Computed values

Task: estimate the r2SCAN result for Cs2KRbAu4Se4 in Imm2 (+1% strain applied along the [100] axis).
Answer: maximum first-shell bond length around selenium 2.441 angstrom and ⟨ε⊥⟩ -0.034 %

Q: What does r2SCAN give for Ta2V3 in Fmmm?
A: The frequency of the lowest Γ-point optical mode (negative values denote imaginary frequencies) is 57.22 1/cm.

Task: estimate the PET-MAD-S 1.6 (machine-learned potential) result for TaRhSn in F-43m (+4.5% biaxial strain in the (001) plane).
Answer: average volume per atom 20 Å³/atom

Q: What does HSE06 give for KAg3ZrSe4 in P-43m (-0.8% uniaxial strain along [110]) (remark: without LO-TO splitting)?
A: The highest phonon wavenumber at q = 0 (without LO–TO splitting) is 284 1/cm.

Task: estimate the r2SCAN result for fergusonite LaNbO4 in C2/c.
Answer: density 5.853 g/cm^3, nearest-neighbor distance averaged over all atoms 1.973 angstrom, a-axis lattice constant 7.399 angstrom, unit-cell parameter b 11.56 angstrom, cell parameter along the c axis 5.240 angstrom and conventional unit cell angle β 131.5 °
In experiments on it, the density is 5.906 g/cm³ (monoclinic, powder, X-ray density, XRD unit cell) and a = 5.558, b = 11.529, c = 5.201 Å (monoclinic fergusonite, 300 K, I2/a setting, powder XRD, on the paper's own axes).

Q: What does vdW-DF give for SrIrRhB2 in I-4m2?
A: The computed electronic band gap is 0.0 eV.

Q: What does PBEsol give for Sr4Te3 in R-3m (+1% strain applied along the [11-20] axis)?
A: The energy difference ΔE with respect to the unstrained lattice is 0.433 meV/atom and the σ_uniaxial (tensile > 0) is 0.351 GPa.

Q: What does r2SCAN give for AlGaSi2O6 in P31m?
A: The conduction-band effective mass is 1.10 m₀.

Q: What does PBEsol give for GeSi5C5Sn in P3m1 (remark: without LO-TO splitting)?
A: The highest phonon wavenumber at q = 0 (without LO–TO splitting) is 867 1/cm.

Q: What does HSE12 give for NaSrIrH6 in F-43m?
A: The computed Eg^dir is 5.188 eV.

Task: estimate the HSE06 result for YCuOS in R-3m.
Answer: computed electronic band gap 2.9 eV

Q: What does LDA give for CsGaPH in P3m1?
A: The average volume per atom is 22 Å³/atom.

Q: What does MACE-MPA-0 (machine-learned potential) give for CaAg4Zn2 in I4/mmm?
A: The elastic constant C44 is 14.77 GPa, the Poisson's ratio from the Hill-averaged bulk and shear moduli is 0.358, the longitudinal sound speed in the polycrystalline material is 3.389 km s⁻¹, the speed of sound (shear waves, polycrystal) is 1.593 km s⁻¹ and the elastic-constant Debye temperature TD is 199.8 K.

Q: What does HSE06 give for NbCoRuSi2 in I-4m2 (on the lattice of NbCoNiSi2)?
A: The computed electronic band gap is 0.0 eV.

Q: What does r2SCAN give for CsPbBiF6 in P312 (remark: without LO-TO splitting)?
A: The highest phonon wavenumber at q = 0 (without LO–TO splitting) is 416 1/cm.

Q: What does r2SCAN give for Ba3PtO4 in I4/mmm (ε_biax = +1% in the (001) plane) (remark: without LO-TO splitting)?
A: The highest phonon wavenumber at q = 0 (without LO–TO splitting) is 599 1/cm.

Task: estimate the LAK result for BaFeRuO6 in P312.
Answer: heat of formation -1.8 eV per atom

Q: What does PBEsol give for KLiBe2As2 in P-3m1?
A: The frequency of the lowest Γ-point optical mode (negative values denote imaginary frequencies) is 79.45 1/cm.

Q: What does Stillinger-Weber (force field) give for CdHg3Zn2Se6 in P3m1?
A: The polycrystalline shear modulus in the Voigt-Reuss-Hill approximation is 23.05 GPa, the isotropic Young's modulus in the Voigt–Reuss–Hill (VRH) scheme is 60.93 GPa, the elastic constant C11 is 96.36 GPa, the elastic constant C12 is 44.07 GPa, the elastic constant C13 is 36.93 GPa and the elastic constant C33 is 85.87 GPa.

Q: What does HSE06 give for Ba2ScO3F in P4/nmm (-0.8% strain applied along the [001] axis) (remark: without LO-TO splitting)?
A: The highest phonon wavenumber at q = 0 (without LO–TO splitting) is 609 1/cm.

Q: What does BEEF-vdW give for V2TaSn in Cmcm ((001) plane strained biaxially by -2.25%, remaining dimensions unchanged)?
A: The N(E) within ~0.2 eV of EF is 0.901 states/eV per atom, the energy difference ΔE with respect to the unstrained lattice is 20.68 meV/atom and the average in-plane normal stress (+ tensile, − compressive) is -9.133 GPa.

Q: What does r2SCAN give for AuAlSe2 in P42/m (at the lattice parameters of AgAlSe2) (remark: doubtful: two programs disagree under PBEsol)?
A: The mean Au-site bond distance (CN = 2) is 2.437 angstrom.

Task: estimate the MACE-MPA-0 (machine-learned potential) result for NaMgCuSe2 in P2/c.
Answer: heat of formation -0.8 eV per atom

Q: What does OFR2 give for Mn2FeRu in Pmm2 (under an applied pressure of 4 GPa)?
A: The average volume per atom is 11 Å³/atom.

Q: What does PET-OMat-S (machine-learned potential) give for Sn3Pb5 in P-43m?
A: The heat of formation is 0.2 eV per atom.

Task: estimate the HSE06+D3(BJ) result for Mo2SSe2Te in R3m (+2.4% biaxial strain in the (0001) plane).
Answer: computed Eg^dir 0.731 eV

Q: What does r²SCAN+D3(BJ)-ATM give for V2W3 in R-3m?
A: The N(E) within ~0.2 eV of EF is 0.528 states/eV per atom.

Q: What does PBEsol give for MgTiAu2Si2 in P-6m2 (at the lattice parameters of MgScAu2Si2)?
A: The net magnetization is 0.0 μ_B/atom.

Q: What does HSE06+D3(BJ) give for InGeTe3 in R-3?
A: The elastic constant C33 is 43.14 GPa, the elastic constant C44 is 13.04 GPa and the Poisson's ratio from the Hill-averaged bulk and shear moduli is 0.259.

Task: estimate the r2SCAN result for SnHfSiGeO7 in P1 (-3.6% uniaxial deformation along [001], cell otherwise fixed) (remark: without LO-TO splitting).
Answer: highest phonon wavenumber at q = 0 (without LO–TO splitting) 968 1/cm

Q: What does r2SCAN give for MgBe5S2Te4 in P3m1 (-3% strain applied along the [0001] axis)?
A: The computed Eg^dir is 1.680 eV.

Task: estimate the r²SCAN+SOC result for MgPt in P4/mmm.
Answer: computed electronic band gap 0.0 eV